Computed values

crystal  space group  case  functional  result  experimental value
orthorhombic V4C3  Cmmm  Vac_V^{×} center (5-fold site), 28-atom supercell  DFT-HSE06  density of electronic states g(E) within roughly 0.4 eV on either side of the Fermi level 0.389 states/eV per atom  -
cubic AlCu2Ti  Fm-3m  Zn_Ti center, on 1 of 8 sublattice sites  DFT-HSE06  density of electronic states g(E) within roughly 0.4 eV on either side of the Fermi level 0.299 states/eV per atom  -
tetragonal RhRu2Ti3  P4/mmm  -  SevenNet-0 (machine-learned potential)  volume 14.8 A^3/atom  -
orthorhombic Ni5Ta  Cmmm  -  DFT-HSE06  density of electronic states g(E) within roughly 0.2 eV on either side of the Fermi level 0.425 states/eV per atom  -
rhombohedral NiPt2Si4  R-3m  -  DFT-r2SCAN  formation enthalpy -0.47 eV atom⁻¹  -
chalcopyrite copper gallium diselenide  -  -  PET-MAD-S 1.6 (machine-learned potential)  volume 21.9 A^3/atom  volume 21.76 Å³/atom (293 K, diffraction)
palmierite-type Nb2Ba3O8  -  Y_Nb center, on 1 of 4 sublattice sites  DFT-PBEsol  substitution energy 5.31 eV  -
tetragonal In2TaTi(1 1 0) surface  P4/mmm  8.3-Å-thick slab  DFT-PBEsol  work function Φ 4.13 eV  -